Simulation summary

monoclinic Ru2GeSi(001) (P21), film thickness 14.3 Å
functional: DFT-PBEsol
mean distance to the nearest neighbour: 2.396 Å
distance between the film's outermost nuclei: 13.38 Å
shortest distance between two atoms: 2.312 Å

Tl2WCl6 (Fm-3m), neutral H interstitial, 36-atom cell, from the pure elements
functional: PET-OMat-S (machine-learned potential)
formation energy: 2.41 eV

orthorhombic TaMo(100) (Cmmm), film thickness 6.4 Å
functional: SevenNet-0 (machine-learned potential)
surface energy: 2.89 J/m²

CsNC (Amm2), neutral N vacancy, 36-atom cell, from the pure elements
functional: MACE-MPA-0 (machine-learned potential)
formation energy: 5.89 eV

trigonal AuNiPdSn(11-20) (P3m1), film thickness 4.0 Å
functional: DFT-PBE
density of states within about 0.2 eV of the Fermi level: 0.676 states/eV per atom

tetragonal indium bismuthide(100) (P4/nmm), film thickness 9.8 Å
functional: RPBE
remark: doubtful
density of states within about 0.2 eV of the Fermi level: 0.412 states/eV per atom

hcp palladium(0001) (P63/mmc), film thickness 6.8 Å
functional: PW91
work function: 5.26 eV
experimental value: Pd (fcc, Fm-3m): work function 4.97 eV (photoelectric)

orthorhombic molybdenum(VI) oxide, two-dimensional (2D) nanosheet, layer count 2
functional: DFT (LDA)
ionization potential: 8.55 eV
experimental value: MoO3 (Pnma): ionisation energy 9.5 eV

hexagonal AuAg3 (P-6m2), point defect V_Ag^{×} (next to 9 Ag and 3 Au), Ag-rich limit, 36-atom supercell
functional: DFT-PBE
remark: doubtful: it includes the strain energy of another functional's geometry
formation energy: 0.64 eV

orthorhombic In2NAs(100) (Pmn21), film thickness 7.8 Å
functional: DFT (r2SCAN)
ionization potential: 5.32 eV

tetragonal Al4PSbAs2 (I-4)
functional: DFT-PBEsol
remark: doubtful
static dielectric constant: 12.0

fluorite-type PtGa2(110) (Fm-3m), film thickness 6.3 Å
functional: DFT-PBE
density of states within about 0.2 eV of the Fermi level: 0.632 states/eV per atom

Cd2Mg5Hg3S8TeSe (Pm)
functional: DFT-PBEsol
formation energy: -0.80 eV per atom

alumotantite (aluminium tantalate), (010) surface plane, film thickness 5.6 Å
functional: HSE06@PBE
calculated smallest direct gap: 6.317 eV

cubic SrPb3 (Pm-3m)
functional: PET-OMAD-S (machine-learned potential)
volume: 30.2 Å³ per atom
experimental value: SrPb3 (P4/mmm): volume 30.84 Å³/atom (diffraction)

ruthenium(IV) oxide, slab model of the (100) surface, film thickness ~11 Å
functional: DFT-PBEsol
calculated band gap: 0.00 eV

epsilon-gallium(II) telluride (P-6m2), two-dimensional (2D) nanosheet, layer count 2
functional: r2SCAN+rVV10
remark: doubtful
electron affinity: 3.93 eV

monoclinic TiPdSi2(010) (P21/m), film thickness 7.0 Å
functional: DFT-PBEsol
density of states within about 0.2 eV of the Fermi level: 0.594 states/eV per atom

monoclinic sulphur (C2)
functional: PBE+D3(BJ)
bulk modulus: 16 GPa
experimental value: S (Fddd): bulk modulus 7.61 GPa (298 K)

Be3ZnO4 (I-42m), neutral Be vacancy (site 2 of 2), under +0.5% of biaxial strain in the (001) plane, 40-atom cell
functional: DFT (r2SCAN)
net spin moment of the cell: 2 μB
largest spin moment on one atom: 0.263 μB

wurtzite boron nitride(10-10), film thickness 4.4 Å
functional: DFT-PBEsol
electron affinity: 1.36 eV
experimental value: BN (cubic, F-43m): electron affinity -0.3 eV

rhombohedral Li3Al2(0001) (R-3m), film thickness 18.8 Å
functional: DFT (r2SCAN)
work function: 4.30 eV

orthorhombic WTa (Ama2)
functional: DFT-PBE
volume: 17.5 Å³ per atom

TiRuO4 (I41md)
functional: MACE-MPA-0 (machine-learned potential)
formation energy: -2.11 eV per atom

trigonal TaWS2Se2 (P3m1), point defect As_S (next to 3 W), biaxial ε∥ = -2.4% on (0001), 25% As
functional: DFT (LDA)
remark: doubtful
density of states within about 0.4 eV of the Fermi level: 0.556 states/eV per atom

Au3Ag (C2/m)
functional: DFT-PBEsol
volume: 16.9 Å³ per atom

Cu4Al3 (C2/m), (100) surface, 12.7 Å film
functional: PW91
density of states within about 0.2 eV of the Fermi level: 0.272 states/eV per atom

trigonal Zn6S5Se (P3m1), point defect Br_S (site 5 of 5), 1-in-20 replacement
functional: DFT-PBEsol
substitution energy: 1.87 eV

CuPt-ordered Ga2AsSb, point defect Sn_Sb, x_Sn = 25%
functional: DFT-PBE
lattice constant a: 4.207 Å
lattice constant c: 21.09 Å
mean distance from the doped site to its 4 nearest neighbours: 2.623 Å
change in volume per atom: -0.099 %

orthorhombic Pd2GeSi(010) (Pmc21), film thickness 18.5 Å
functional: DFT-PBEsol
work function: 4.37 eV

orthorhombic TiGeSi (F222)
functional: DFT (LDA)
density of states within about 0.4 eV of the Fermi level: 0.372 states/eV per atom

hexagonal manganese antimonide (P63/mmc)
functional: DFT-PBEsol
volume: 19.1 Å³ per atom
experimental value: volume 21.57 Å³/atom (diffraction)